{"compound": "monoclinic Ba2Bi4In2La", "space_group": "C2/m, No. 12", "method": "r2SCAN+rVV10", "interband ε2 (0.5 eV)": 13, "interband ε2 (0.75 eV)": 12, "interband ε2 (1 eV)": 12, "interband ε2 (1.25 eV)": 13, "interband ε2 (1.5 eV)": 11, "interband ε2 (2 eV)": 14}
{"compound": "orthorhombic Ca3Ga9Ni2", "space_group": "Immm, No. 71", "method": "r²SCAN", "formation energy [eV/atom]": -0.48}
{"compound": "tetragonal Fe2NiV", "space_group": "P4/mmm, No. 123", "method": "r²SCAN", "colour CIELAB (L*)": 84, "colour CIELAB (a*)": -2, "colour CIELAB (b*)": 3, "colour CIELAB (C*)": 3}
{"compound": "cubic Cu3Pr3Sb4", "space_group": "I-43d, No. 220", "method": "r²SCAN", "remark": "4f levels left out", "energy above hull [meV/atom]": 4, "density [g/cm³]": 7.76, "formation energy with spin-orbit coupling [eV/atom]": -0.882}
{"compound": "rhombohedral LaNaPo2", "space_group": "R-3m, No. 166", "method": "r2SCAN shifted to the HSE06 gap with spin–orbit coupling", "refractive index at long wavelengths": 2.83, "electronic permittivity": 8.02, "refractive index at 589 nm": 4.05, "birefringence at long wavelengths": 0.199, "birefringence at 589 nm": 0.713, "onset of direct absorption at 1 per μm [eV]": 2.02}
{"compound": "monoclinic Ga2In5Y4", "space_group": "P2/m, No. 10", "method": "r²SCAN", "field gradient Vzz (Ga) [×10²¹ V/m²]": 1.72, "field gradient's asymmetry (Ga)": 0.97, "quadrupole coupling size (Ga) [MHz]": 7.13, "highest NQR line (Ga) [MHz]": 4.09}
{"compound": "monoclinic Ga4Sc2Ti3", "space_group": "P2_1/c, No. 14", "method": "r²SCAN", "mean Bader basin volume (Sc) [Å³]": 12.3, "mean Bader basin volume (Ti) [Å³]": 12.5, "mean Bader basin volume (Ga) [Å³]": 24.8}
{"compound": "tetragonal Hf2In", "space_group": "I4/mmm, No. 139", "method": "r²SCAN", "permittivity at 633 nm (ε1)": 5.6, "permittivity at 633 nm (ε2)": 26}
{"compound": "CaAg2HfF8", "space_group": "Pmmm", "method": "r²SCAN", "formation energy [eV/atom]": -3.11}
{"compound": "DyNi4P2", "space_group": "P42/mnm", "method": "r²SCAN", "plasma frequency [eV]": 2.73, "rms Fermi velocity [×10⁵ m/s]": 2.26, "resistivity times mean free path [×10⁻¹⁶ Ω m²]": 16.6, "lowest plasma frequency [eV]": 2.52, "highest plasma frequency [eV]": 3.10, "resistivity times mean free path along best axis [×10⁻¹⁶ Ω m²]": 13.1}
{"compound": "monoclinic Ca3Cl8In2", "space_group": "C2/m, No. 12", "method": "r2SCAN+rVV10", "energy above hull [meV/atom]": 49, "cohesive energy [eV/atom]": 3.93, "density [g/cm³]": 2.57}
{"compound": "FrPu2Cl6", "space_group": "C2/m", "method": "r2SCAN+rVV10", "energy above hull [meV/atom]": 56, "density [g/cm³]": 4.53, "formation energy with spin-orbit coupling [eV/atom]": -2.345}
{"compound": "orthorhombic CoSbZn", "space_group": "Pnma, No. 62", "method": "r²SCAN", "volume [Å³/atom]": 16.6}
{"compound": "monoclinic SrS2 (strontium disulfide)", "space_group": "C2/c, No. 15", "method": "HSE", "calculated least direct gap [eV]": 2.51, "calculated band gap with spin-orbit coupling [eV]": 2.48, "observed": "SrS2 (C2/c): band gap 2.47 eV (nanostructure, diffuse reflectance)"}
{"compound": "rhombohedral Co9ScZr2", "space_group": "R-3m, No. 166", "method": "r²SCAN", "net magnetic moment [μB/atom]": 0.96}
{"compound": "ScNi4Ag", "space_group": "F-43m", "method": "r²SCAN", "field gradient Vzz (Sc) [×10²¹ V/m²]": 0.00, "field gradient Vzz (Ni) [×10²¹ V/m²]": -0.30, "field gradient's asymmetry (Ni)": 0.00, "quadrupole coupling size (Ni) [MHz]": 1.19, "highest NQR line (Ni) [MHz]": 0.596, "field gradient Vzz (Ag) [×10²¹ V/m²]": 0.00}
{"compound": "La2MgAu3Sn4", "space_group": "P-4m2", "method": "r²SCAN", "states at the Fermi level [per eV per atom]": 0.35}
{"compound": "Mg3NiPt2In3", "space_group": "P-62m", "method": "r²SCAN", "colour CIELAB (L*)": 85, "colour CIELAB (a*)": 0.00, "colour CIELAB (b*)": 9, "colour CIELAB (C*)": 9}
{"compound": "monoclinic InPdTe4", "space_group": "C2/m, No. 12", "method": "r2SCAN+rVV10", "electrons per atom (filled shells, Pd 4d)": 9.2, "band centre from the Fermi level (filled shells, Pd 4d) [eV]": -3.68, "electrons per atom (filled shells, In 5s)": 1.2, "band centre from the Fermi level (filled shells, In 5s) [eV]": -5.88, "electrons per atom (filled shells, In 5p)": 1.9, "electrons per atom (filled shells, Te 5s)": 1.8}
{"compound": "monoclinic BiLa6Se5", "space_group": "C2/m, No. 12", "method": "r2SCAN+rVV10", "elastic constant (C44) [GPa]": 58.7, "elastic constant (C55) [GPa]": 58.4, "elastic constant (C66) [GPa]": 38.8, "elastic constant (C15) [GPa]": -27.7, "elastic constant (C25) [GPa]": 27.7, "elastic constant (C35) [GPa]": 0.2}
{"compound": "CaOsBr6", "space_group": "C2/m", "method": "r2SCAN+rVV10", "energy above hull [meV/atom]": 71, "cohesive energy [eV/atom]": 3.39, "density [g/cm³]": 4.28, "formation energy with spin-orbit coupling [eV/atom]": -0.924}
{"compound": "TaRu7", "space_group": "P-6m2", "method": "r²SCAN", "interband ε2 (0.5 eV)": 136, "interband ε2 (0.75 eV)": 71, "interband ε2 (1 eV)": 53, "interband ε2 (1.25 eV)": 51, "interband ε2 (1.5 eV)": 50, "interband ε2 (2 eV)": 44}
{"compound": "tetragonal NiVZn2", "space_group": "P4mm, No. 99", "method": "r²SCAN", "mean interband ε2 from 800 to 2500 nm": 46}
{"compound": "orthorhombic GeMo5V6", "space_group": "Immm, No. 71", "method": "r²SCAN", "reflectance (450 nm) [%]": 58, "reflectance (550 nm) [%]": 58, "reflectance (633 nm) [%]": 62, "reflectance (650 nm) [%]": 62}
{"compound": "monoclinic C5H9N9", "space_group": "P2_1/m, No. 11", "method": "r2SCAN+rVV10", "mean Bader basin volume (C) [Å³]": 7.5, "mean Bader basin volume (H) [Å³]": 5.5, "mean Bader basin volume (N) [Å³]": 12.1}
{"compound": "Hf2Pd2AlBi", "space_group": "I-42d", "method": "r²SCAN", "mean electron effective mass [m_e]": 0.53}
{"compound": "tetragonal Fe8Pt", "space_group": "I4/mmm, No. 139", "method": "r²SCAN", "formation energy [eV/atom]": -0.11}
{"compound": "hexagonal PbS (lead sulphide)", "space_group": "P6_3/mmc, No. 194", "method": "r²SCAN", "r2SCAN gap without the coupling [eV]": 0.15, "observed": "PbS (phase not stated): band gap 0.41 eV (bulk value)"}
{"compound": "C4H10CdN6OS2", "space_group": "P2/c", "method": "r2SCAN+rVV10", "elastic constant (C44) [GPa]": 6.5, "elastic constant (C55) [GPa]": 10.4, "elastic constant (C66) [GPa]": 5.9, "elastic constant (C15) [GPa]": 0.3, "elastic constant (C25) [GPa]": -0.8, "elastic constant (C35) [GPa]": 5.7}
{"compound": "monoclinic Cu2Ni3Ti2", "space_group": "C2/m, No. 12", "method": "r²SCAN", "interband ε2 (0.5 eV)": 26, "interband ε2 (0.75 eV)": 31, "interband ε2 (1 eV)": 32, "interband ε2 (1.25 eV)": 29, "interband ε2 (1.5 eV)": 29, "interband ε2 (2 eV)": 30}
{"compound": "rhombohedral AuSe2Sn", "space_group": "R-3m, No. 166", "method": "r²SCAN", "volume [Å³/atom]": 22.8}
{"compound": "monoclinic AgF8Hg2Pd", "space_group": "P2/m, No. 10", "method": "r²SCAN", "sizes of spin moments (with spin-orbit coupling, Pd) [μB]": 0.62}